Simulation summary

Co3V [P6_3/mmc] by BEEF-vdW => unit cell dimension a 5.031 Å, cell parameter along the c axis 12.257 Å; vs experiment: a = 5.032, c = 12.27 Å (diffraction)
FeB-type MnB [Pnma] by PBE+D3 => unit cell dimension a 5.387 Å, cell parameter along the b axis 2.960 Å, cell parameter along the c axis 4.078 Å; vs experiment: a = 5.58, b = 2.98, c = 4.15 Å (room-temperature XRD, on the paper's own axes)